Computed values

Compound & Space group & System & experiment & Theory & Remark & Result \\
\hline
trigonal ordered LiCl$_{0.5}$Br$_{0.5}$ & P3m1, no. 156 & -1% biaxial strain in the (0001) plane & - & revPBE+D3(BJ) & - & ε$_{s}$ 4.5 \\
Li2TaNbO6 & R-3 & +0.8% biaxial strain in the (0001) plane & - & GGA-PBEsol & - & ε$_{⊥}$ (normal to the (0001) plane) -0.580 % \\
monoclinic K$_{2}$Li$_{3}$GaO$_{4}$ & P2$_{1}$/c, no. 14 & -0.8% biaxial strain in the (001) plane & - & PET-OMat-S+D3(BJ) (machine-learned potential) & - & E$_{strain}$ 0.631 meV/atom; average in-plane stress (tensile positive) -1.050 GPa \\
monoclinic ordered Zr$_{0.5}$Ti$_{0.5}$Ge$_{0.5}$Si$_{1.5}$ & C2, no. 5 & +1% biaxial strain in the (001) plane & - & LDA & - & lattice constant a 4.989 Å; b 8.523 Å; cell parameter along the c axis 5.011 Å; theoretical density 5.316 g/cm3; mean nearest-neighbor separation 2.593 Å; minimum first-shell coordination distance d$_{min}$ of Si 2.574 Å \\
monoclinic La$_{3}$Al$_{3}$N$_{2}$O$_{6}$ & Cm, no. 8 & +1.5% uniaxial strain along [010] & - & PBEsol+D3 & - & computed band-gap energy 2.37 eV \\
rhombohedral ordered Sc$_{0.5}$Al$_{0.5}$N & R-3m, no. 166 & - & - & r²SCAN & - & E − E(Cm ordering) -29.29 meV/atom \\
CsPbBrCl$_{2}$ perovskite & P4/mmm, no. 123 & +2.25% uniaxial strain along [001] & unstrained CsPbBrCl2 (alloy, Pnma): band gap = 2.88 eV & r²SCAN & - & computed band-gap energy 1.98 eV \\
monoclinic Ge$_{2}$SiN$_{4}$ & Cc, no. 9 & -1.5% biaxial strain in the (001) plane & - & GGA-PBEsol & doubtful & harmonic mean of the directional hole effective masses 1.330 m0; E$_{strain}$ 7.486 meV/atom \\
InAlN2 & Cm & +3% uniaxial strain along [100] & - & LDA & - & electron effective mass m* 0.17 m0 \\
hexagonal TaNbCo$_{3}$Cu$_{3}$ & P-6m2, no. 187 & +1.2% biaxial strain in the (11-20) plane & - & MACE-MPA-0 (machine-learned potential) & - & V/N 12.8 Å³/atom \\
tetragonal ordered Sr$_{0.5}$Ca$_{0.5}$ & P4/mmm, no. 123 & - & - & r²SCAN & - & E$_{f}$ 0.01 eV/atom \\
Mg4GeSiO8 & P3m1 & - & - & AM05 & - & E$_{f}$ -2.51 eV/atom \\
B-type Sc$_{2}$O$_{3}$ & C2/m, no. 12 & +1.5% uniaxial strain along [001] & - & GGA-PBEsol & - & E$_{strain}$ 2.167 meV/atom; uniaxial stress σ (positive in tension) 4.452 GPa \\
hexagonal TaVN$_{2}$ & P-6, no. 174 & - & - & GGA-PBEsol & - & E$_{f}$ -1.23 eV/atom \\
orthorhombic NbRh & Pmma, no. 51 & - & - & GGA-PBEsol & - & E$_{f}$ -0.41 eV/atom \\
tetragonal LuNbO$_{4}$ & P-4m2, no. 115 & - & - & r2SCAN0 & - & computed direct band gap 4.547 eV \\
monoclinic Cr$_{5}$Te$_{8}$ & C2/m, no. 12 & +1% biaxial strain in the (001) plane & unstrained CrTe1.6 (alloy, C2/m): saturation moment per atom = 0.9231 μB (saturation magnetization) & LDA & - & net spin moment 0.63 Bohr magnetons per atom \\
trigonal ordered Mg$_{0.25}$Cd$_{0.5}$Zn$_{0.25}$O & P3m1, no. 156 & - & - & r²SCAN & - & electron effective mass m* 0.19 m0 \\
rhombohedral CdMnTe$_{2}$ & R3m, no. 160 & - & - & GGA-PBE & not the ground state & min. optical phonon freq. at Γ (imag. as negative) 33.59 cm-1 \\
ordered In$_{0.5}$Ga$_{0.5}$Se & - & freestanding sheet, +1.5% biaxial strain in its plane & - & GGA-PBE & - & mean nearest-neighbor separation 2.606 Å; distance between the outermost atomic planes 5.069 Å; minimum first-shell coordination distance d$_{min}$ of Ga 2.560 Å; longest Ga bond length in the first coordination shell 2.647 Å \\
CaCu5-type LaCo$_{5}$ & P6/mmm, no. 191 & - & ordered moment = 1.6 μB (for Co, 293 K, time-of-flight neutron powder diffraction) & vdW-DF-C09 & - & near-Fermi-level density of states (DOS, window half-width ≈ 0.2 eV) 1.638 states/eV per atom; spin polarisation of the electronic states near the Fermi level -73.13 %; largest single-site spin moment (m$_{max}$) 1.366 Bohr magnetons \\
PbHg2SeTe2 & Imm2 & - & - & r²SCAN & - & E$_{f}$ -0.23 eV/atom \\
α-Ti & P63/mmc & - & - & GGA-PBEsol & - & near-Fermi-level density of states (DOS, window half-width ≈ 0.2 eV) 1.135 states/eV per atom; ⟨v$_{F}$⟩ 2.682 10⁵ m/s \\
orthorhombic BaCoSO & Cmcm, no. 63 & - & - & GGA-PBEsol & doubtful & spin polarisation of the electronic states near the Fermi level -46.10 % \\